compound & space group & method & remark & result & lab value \\
\hline
huntite-type TmAl3(BO3)4 & - & hybrid DFT (HSE06) & 4f levels left out & calculated bandgap energy 7.6 eV & - \\
MgZn & Fd-3m, cubic & DFT (r2SCAN) & - & V/N 17 Å³/atom & - \\
SiS2-type BeCl2 & - & r2SCAN+D3 & - & V/N 22 Å³/atom & volume 22.58 Å³/atom (diffraction) \\
NaBaCo2O4 & I-4, tetragonal & r2SCAN+U & - & E_form -1.7 eV atom⁻¹ & - \\
BaAu2S8O28 & C2, monoclinic & r2SCAN+rVV10 & - & V/N 15 Å³/atom & - \\
SrB4O7 & Pmn21 & hybrid DFT (HSE06) & - & calculated bandgap energy 9.3 eV & optical gap 10.33 eV (orthorhombic Pmn21, optical absorption edge) \\
ZrOS & Pnma, orthorhombic & r2SCAN+rVV10 & - & V/N 17 Å³/atom & ZrOS (P213): volume 15.40 Å³/atom (diffraction) \\
Ag3PS4 & I-42m & HSE06+D3 & - & calculated E_g^dir 2.59 eV; crystallographic density D_x 4.79 g/cc; energy relative to competing phases 15 meV/atom & Ag3PS4 (Pmn21): band gap 2.43 eV (powder, diffuse reflectance) \\